| compound | symmetry | system | method | remark | result | observed |
|---|---|---|---|---|---|---|
| Ti8GeSi7 | P-1, No. 2 | - | r2SCAN | - | formation energy per atom -0.8 eV/atom | - |
| BiNbO4 | Cmc2_1, No. 36 | - | HSE06 | - | calculated E_g^dir 3.93 eV; calculated band gap with SOC 3.45 eV | BiNbO4 (P-1): band gap = 3.36 eV (powder, diffuse reflectance); BiNbO4 (phase not stated): band gap = 3.5 eV |
| La8Ir24Ga15Al(001) slab | Cmm2, No. 35 | - | r2SCAN | - | surface energy per unit area 1.8 J m-2 | - |
| Tm13In2(11-2) slab | P-1, No. 2 | - | r2SCAN | - | surface energy per unit area 1.1 J m-2 | - |
| Hf2ZnN(0001) slab | P6_3/mmc, No. 194 | - | r2SCAN | - | surface energy per unit area 1.9 J m-2 | - |
| Pb15Zr16WO48 | P1, No. 1 | - | r2SCAN | - | total magnetic moment per atom 0.1 μB per atom | - |
| CaCdO2 | P4/mmm, No. 123 | - | r2SCAN+rVV10 | - | G 71 GPa; Young modulus 182 GPa | - |
| Ag2CuPSe4 | I-4, No. 82 | - | HSE06 | - | calculated E_g^dir 1.28 eV | - |
| Ti32BN40 | P1, No. 1 | spin-restricted | r2SCAN | - | calculated band gap E_g 0.0 eV | - |
| Fe3Co3Sn2 | Pmmm | - | r2SCAN | - | total magnetic moment per atom 1.5 μB per atom | - |
| Fe3CoAl4(110) slab | P4/mmm, No. 123 | - | r2SCAN | - | surface energy per unit area 2.2 J m-2 | - |
| Ti3B2 | P4/mbm, No. 127 | - | r2SCAN | - | total magnetic moment per atom 0.0 μB per atom | - |
| La3AlSe6(131) slab | Cmc2_1, No. 36 | - | r2SCAN | - | surface energy per unit area 0.6 J m-2 | - |
| C6N16 | P63/m | (10-12) surface | r2SCAN | - | surface energy per unit area 0.1 J m-2 | - |
| WMoO6 | Amm2, No. 38 | - | HSE06 | - | total magnetic moment per atom 0.0 μB per atom | - |
| L12 Ni3Si | - | - | r2SCAN | - | ρ 8.17 g cm⁻³; E_compound − E_competing phases -20 meV per atom; cohesive energy per atom 5.08 eV/atom; total density of states (TDOS) at E_F 0.51 per eV per atom | density = 7.91 g/cm³ (X-ray) |
| Zr2InN | P6_3/mmc, No. 194 | face: (0 0 1), rich: N | r2SCAN | - | (001) surface energy γ for the lowest-energy termination at the nitrogen-rich limit 1.17 J m-2; WF of the (001) termination with the lowest surface energy at the N-rich chemical potential limit 4.01 eV | - |
| Zn5TeSe4 | I-4, No. 82 | - | LDA | - | G 30 GPa; Young modulus 78 GPa | - |
| cubic perovskite BaZrO3 | - | magnesium interstitial | the study of a defect (r2SCAN, against HSE06's band edges) | - | defect formation energy (DFE) with E_F at the center of the band gap, under defect-favoring growth conditions 0.26 eV; midgap interstitial formation energy E_form relative to the elemental phase 0.21 eV | - |
| Cu2ZnSiSe2S2 | C2, No. 5 | copper-site vanadium | the study of a defect in HSE06 (with r2SCAN's lattice and size correction) | - | depth of the defect donor level from the conduction band edge (HSE06 hybrid functional) 0.38 eV; deepest defect level from the nearest band edge (HSE06) 0.38 eV | - |
| SrZr2N3 | Pnma, No. 62 | - | r2SCAN | - | total magnetic moment per atom 0.0 μB per atom | - |
| CoIn4(110) slab | P4/mmm, No. 123 | spin-restricted | r2SCAN | perhaps lowered by a distortion | surface energy per unit area 0.9 J m-2 | - |
| Cu5Au6 | Immm | (112) surface | r2SCAN | - | vacuum work function 4.8 eV | - |
| Li2MgSiO4 | Pc | - | r2SCAN | - | ρ 2.64 g cm⁻³; E_compound − E_competing phases -23 meV per atom; cohesive energy per atom 5.43 eV/atom | - |
| Zr6ON | R32, No. 155 | copper interstitial | r2SCAN | - | E_bind (single Cu interstitial) -1.49 eV; change in cell volume induced by one extra copper atom 15.0 Å^3; M_tot(host cell + one Cu atom) − M_tot(host cell) 0.00 μ_B | - |
| MgTaN2 | I4_1/amd, No. 141 | element: Mg | r2SCAN, initial state alone | - | mean initial-state E_B(Mg 2p3/2) 48.76 eV; maximum Mg 2p3/2 BE difference between sites (initial-state estimate) 0.00 eV | - |
| Y2NiGaSn5 | Amm2 | - | r2SCAN | - | formation energy per atom -0.5 eV/atom | - |
| YHf2N3 | P-3m1, No. 164 | dilute limit of Zr doping | r2SCAN | - | E_sol(Zr) -1.68 eV; Zr dissolution enthalpy under solute-saturated conditions 0.13 eV; change in crystal volume on incorporating a single zirconium impurity 1.1 Å^3 | - |
| V3MnIr4 | Cmmm, No. 65 | - | r2SCAN | - | G 125 GPa; Young modulus 323 GPa | - |
| AgMg2InSe4(100) slab | Cm, No. 8 | - | r2SCAN | may be polar | surface energy per unit area 0.5 J m-2 | - |
| AgCuHgGeTe4 | I-4, No. 82 | - | r2SCAN+rVV10 | - | G 17 GPa; Young modulus 47 GPa | - |
| LuVO4 | Cmcm, No. 63 | - | HSE06 | - | calculated E_g^dir 4.86 eV | LuVO4 (I41/amd): band gap = 3.76 eV (optical absorption) |